First-principles data

Compound, Symmetry, System, Method, Remark, Result, expt.
orthorhombic GaCuTeSe, "Pmm2, No. 25", -, HSE06, -, calculated min. direct gap 0.54 eV, "GaCuTeSe (I-42d): band gap = 1.5 eV (film, optical transmittance and reflectance)"
Sc2InS, P63/mmc, -, r²SCAN+rVV10, -, mass per unit volume 4.74 g/cm^3; formation energy with respect to competing phases 19 meV per atom; crystal binding energy relative to isolated atoms 4.89 eV atom⁻¹; electronic DOS g(EF) 0.50 per eV per atom, -
monoclinic BaZn2As2O8, "P21/c, No. 14", -, Boltzmann equation in r²SCAN, -, ratio of coherence conductivity κc to total lattice thermal conductivity κL at 300 K (BTE with the r2SCAN functional) 29.61 %; mean phonon Γ/ω at 300 K (r2SCAN BTE) 4.34 %, -
trigonal Mo2AlKO8, "P-3m1, No. 164", -, "r²SCAN with the gap of HSE06, with independent particles", -, imaginary part of the film's refractive index at 532 nm 0.00; film RI at 532 nm 1.91, -
orthorhombic Ni2Eu2SiC, "Immm, No. 71", -, r2SCAN, -, maximum local magnetic moment 6.63 μ_B; magnetisation μ0M 0.00 T; unsigned degree of spin polarisation at EF 0.00 %; energy of the lowest non-ferromagnetic order relative to the ferromagnetic state -6 meV per magnetic atom, -
tetragonal HgTeSe2, "P42/mmc, No. 131", -, rev-vdW-DF2, -, atomic volume 31.9 A^3/atom, -
orthorhombic SnIrCa, "Pnma, No. 62", -, r2SCAN, -, total magnetic moment per atom 0.00 μB/atom, -
orthorhombic Mo3Nb4Ti, "Pmmm, No. 47", -, PBEsol, -, resistivity of a square wire of width 8 nm at 300 K 19.6 μΩ·cm, -
orthorhombic AlY3O6, "Cmc21, No. 36", wavelength: 589, "HSE06 with independent particles, at 589 nm", -, "n at 589 nm (HSE06, for ħω < direct Eg) 1.859; optical birefringence at λ = 589 nm calculated from HSE06 bands (provided ħω is below the direct bandgap) 0.017", -
hexagonal In3Sc5Li, "P63/mcm, No. 193", -, r2SCAN, -, rigidity modulus 42 GPa; modulus of elasticity 105 GPa, -
SrGe(BO3)2, R-3, -, HSE06, -, phonon thermal conductivity in the direction of highest conductivity at 300 K from HSE06 Boltzmann transport calculations 11.09 W/m-K, -
Hf4WN4, I4/m, (100) surface, r2SCAN, -, surface energy σ 2.25 J/m², -
LiYPdGe2, I-4m2, (110) surface, r2SCAN, -, vacuum work function 3.53 eV, -
monoclinic InZnAgS3, "Cm, No. 8", -, r²SCAN+rVV10, -, "lattice thermal conductivity along the a axis at 300 K from the Boltzmann transport equation with r2SCAN 1.74 W/m-K; lattice thermal conductivity along the b axis at 300 K (BTE, r2SCAN) 2.51 W/m-K; r2SCAN BTE lattice thermal conductivity along c at 300 K 1.66 W/m-K; mean free path above which phonons carry half of the heat at 300 K (Boltzmann transport, r²SCAN) 23.8 nm; Tr(κL)/3 of the isotopically pure material at 300 K (BTE, r2SCAN functional) 2.03 W/m-K; Γ_4ph/Γ_total of heat-carrying phonons at 300 K (r2SCAN, BTE) 36.6 %", -
trigonal Cd2CaP2, "P-3m1, No. 164", -, TASK, -, calculated smallest vertical gap minus fundamental gap at the TASK level 0.00 eV, -
monoclinic TaDyO4, "C2/c, No. 15", -, HSE06, 4f levels left out, calculated Eg 5.73 eV, -
wurtzite-stannite HgCu2SiS4, -, pair: Cu Hg, a learned potential, -, "minimum MLIP antisite pair formation energy (cells relaxed with the MLIP, not with DFT) 0.41 eV; E(lowest other ordering) − E(crystal) from an ML potential (ML-relaxed cells without DFT relaxation, smallest cells only unless clearly negative in another) 11 meV per atom", -
monoclinic TaFeSe3, "P21/m, No. 11", -, "Meep, on r²SCAN+rVV10", -, wire grid polarizer contrast ratio at 365 nm 20.0 dB; transmission of the wire grid at 365 nm 67 %, -
ZrNb2C3, P-3m1, -, isotropic Eliashberg theory in r²SCAN, -, superconducting Tc within the isotropic approximation to Eliashberg theory 8.4 K, -
orthorhombic MnGe2Se4, "Pnma, No. 62", -, r2SCAN, -, rigidity modulus 14 GPa; modulus of elasticity 37 GPa, -
orthorhombic PaFe3O8, "Cmmm, No. 65", -, r²SCAN+U, -, calculated Eg 0.49 eV, -
tetragonal CdCu2SiS4, "I-42m, No. 121", -, "r²SCAN, of the electrons alone, at long wavelengths", -, optical anisotropy Δn 0.002; refractive index 2.607, -
cubic Al3Zr3N, "Fd-3m, No. 227", -, r2SCAN, -, bulk modulus K 144 GPa, -
cubic TiRb2TeO6, "Fm-3m, No. 225", -, r²SCAN+rVV10, -, bulk modulus K 170 GPa, -
orthorhombic Cd2CaSrO4, "Cmmm, No. 65", -, "an independent-particle absorption spectrum (r²SCAN, shifted to HSE06's gap)", -, calculated blueshift of the optical absorption onset from the electronic band gap 0.65 eV; birefringence Δn at 589 nm 0.014; index of refraction at 589 nm 2.29, -
tetragonal Sc4SbTe3, "I4/mmm, No. 139", -, r²SCAN+D4, -, spectral width of the hyperbolic region 0.00 eV; metric chroma (C*) 6; L* value 58; red–green coordinate a* 1; yellowness (b*) -6; minimum ħω_p over polarizations 2.59 eV, -
rhombohedral Au3Na8, "R-3m, No. 166", -, "r²SCAN+rVV10, for the best-conducting or the mean polarisation", above a zero of ε1 at 4.08 eV that is too damped to count, energy of the lowest-lying plasmon mode for the most conducting or the mean polarization 7.53 eV, -
monoclinic BiTeO4, "Cc, No. 9", -, PBEsol, -, rigidity modulus 43 GPa; modulus of elasticity 112 GPa, -
tetragonal Pd5GeSb, "P4/mmm, No. 123", (312) slab, r2SCAN, -, surface energy σ 1.31 J/m², -
triclinic NbCaO4, "P-1, No. 2", -, HSE06, -, calculated Eg 4.75 eV, -
triclinic CdAg2SiTe3Se, "P1, No. 1", temperature: 300, r²SCAN+rVV10, -, "lattice thermal conductivity along the most conductive direction at 300 K (BTE, r2SCAN) 0.50 W/m-K; Tr(κL)/3 of the isotopically pure material at 300 K (BTE, r2SCAN functional) 0.44 W/m-K; Γ_4ph/Γ_total of heat-carrying phonons at 300 K (r2SCAN, BTE) 29.6 %; mean free path above which phonons carry half of the heat at 300 K (Boltzmann transport, r²SCAN) 8.7 nm; lattice thermal conductivity along the a axis at 300 K from the Boltzmann transport equation with r2SCAN 0.45 W/m-K; lattice thermal conductivity along the b axis at 300 K (BTE, r2SCAN) 0.45 W/m-K", -
tetragonal Nb5Sb4, "I4/m, No. 87", -, linear response in r²SCAN, -, e-ph coupling parameter λ from the r²SCAN meta-GGA 0.37, -